crystal	symmetry	case	functional	calculated band gap E_g [eV]	measured
BiSb3Te6	Cm	-	HSE06+D3(BJ)	0.39	BiSb3Te6 (alloy, R-3m): band gap 0.17 eV (FTIR absorption edge)
As2Mg4NaP	No. 123	-	PBEsol	0.64	-
ordered Sc0.5Al0.5N	No. 166	-	optB88-vdW	0.57	-
CuPt	No. 99	-	HSE12	0.00	-
monoclinic Ga2S3	No. 9	uniaxial strain ∥ [010]: -1%	MGGAC	2.97	unstrained Ga2S3 (Cc): band gap 3.2 eV
Cs2H4Mg	No. 139	-	HSE06	3.96	-
Hf2OTi2	No. 123	uniaxial strain ∥ [110]: +2%	MGGAC	0.00	-
O6Sn2Zr	No. 162	in the unit cell of ZrGe2O6	vdW-DF-cx	4.62	-